Computed values

tetragonal KHI₂ [No. 140]; GGA-PBEsol; theoretical smallest direct gap 3.795 eV
monoclinic bismuth telluride (Bi₂Te₃) [No. 12]; HSE06+D3(BJ) (remark: doubtful: it includes the strain energy of another functional's geometry); formation energy -0.17 eV/atom [measured: Bi2Te3 (R-3m): formation enthalpy -79.21 kJ/mol (powder, 298 K, EMF of concentration cells)]
rhombohedral ScGeSbS₄ [No. 160]; optB86b-vdW; hole mass (harmonic mean over directions) 0.871 m_e
trigonal Th₂P₂Se [No. 164]; LDA+SOC (remark: without LO-TO splitting); highest zone-center phonon 267 cm-1
monoclinic MgCdSeS [No. 7]; GGA-PBEsol; longitudinal speed of sound in a polycrystal 4.049 km/s; transverse speed of sound in a polycrystal 1.948 km/s; elastic Debye temperature 224.8 K
tetragonal barium palladium lead silicide (BaPdPbSi₂) [No. 107]; DFT-LDA; density of states within about 0.2 eV of the Fermi level 0.360 states/eV per atom
orthorhombic Mg-Y-Rh compound MgY₂Rh₂ [No. 71], at 3 gigapascals; MACE-MPA-0 (machine-learned potential); volume 20.6 Å³/atom
scheelite-type ScVO₄ [No. 88], (001)-plane biaxial strain: -1.5%; DD-r²SCANH; theoretical smallest direct gap 4.434 eV [measured: unstrained ScVO4 (I41/amd): optical gap 3.49 eV (77 K, lowest band of the luminescence excitation spectrum)]
SrLi2SiSSe3 [Cm]; r2SCAN meta-GGA; volume 22.9 Å³/atom
cubic Be-Ir-Ga compound Be₄IrGa [No. 216]; SevenNet-0+D3(BJ) (machine-learned potential); bulk modulus 205 GPa
rhombohedral magnesium mercury zinc selenide (Mg₂HgZn₂Se₅) [No. 160]; HSE06 hybrid DFT; lowest optical phonon at the zone centre (negative if imaginary) 24.05 cm⁻¹
orthorhombic Rb-Li-Bi compound Rb₂LiBi [No. 63], (001)-plane biaxial strain: +2%; PET-OMat-S (machine-learned potential) (remark: without LO-TO splitting); highest zone-center phonon 387 cm-1
trigonal silver aluminum sulfide (AgAlS₂) [No. 156], -2.4% biaxial strain parallel to (112̄0), zero out-of-plane strain; HSE12; theoretical band gap 3.13 eV [measured: unstrained AgAlS2 (chalcopyrite, I-42d): band gap 3.13 eV]
cubic La-Ca-Au-Ag compound LaCaAuAg [No. 216]; GGA-PBEsol (remark: without LO-TO splitting); highest zone-center phonon 171 cm-1
half-Heusler TiPtGe [No. 216], at 15 gigapascals; HSE06 hybrid DFT; volume 16.2 Å³/atom
rutile MgF₂ [No. 136]; HSE06 hybrid DFT; theoretical smallest direct gap 9.446 eV [measured: optical gap 11.8 eV (single crystal)]
cubic Fe-V compound FeV [No. 221]; r2SCAN meta-GGA (remark: doubtful); lattice constant a 2.939 Å; density 6.983 g/cm³; mean distance to the nearest neighbour 2.545 Å; shortest distance from V to its first shell of neighbours 2.545 Å; longest distance from V to its first shell of neighbours 2.545 Å [measured: a = 2.91 Å (295 K, experimental value quoted from the Pearson database)]
ScZrTi2P2 [I4mm]; GGA-PBEsol; resistivity times mean free path, ρλ (in the basal plane) 10.86 10⁻¹⁶ Ω m²; resistivity times mean free path, ρλ (along c) 26.45 10⁻¹⁶ Ω m²; Poisson's ratio (Hill average) 0.248; longitudinal speed of sound in a polycrystal 7.127 km/s; transverse speed of sound in a polycrystal 4.127 km/s; elastic Debye temperature 541.3 K
hexagonal Sc-Pd-Ga compound Sc₃PdGa₅ [No. 189]; PET-OMat-S (machine-learned potential); bulk modulus 92 GPa
monoclinic InGaSTe [No. 6]; vdW-DF3-opt1; formation energy -0.40 eV/atom
monoclinic La₄Cr₄SeS [No. 12]; GGA-PBEsol (remark: not the ground state; doubtful); formation energy -0.41 eV/atom
cubic barium iridium zinc oxide (Ba₂IrZnO₆) [No. 225], at 12 gigapascals; GGA-PBEsol (remark: not the ground state); magnetic moment 0.25 μB/atom
monoclinic CdZn₃Se₂Te₂ [No. 8]; r2SCAN meta-GGA (remark: without LO-TO splitting); highest zone-center phonon 206 cm-1
trigonal H₂Hg₂O₃ [No. 164], with the lattice vectors of H₂Cd₂O₃; rVV10 (remark: without LO-TO splitting); highest zone-center phonon 3572 cm-1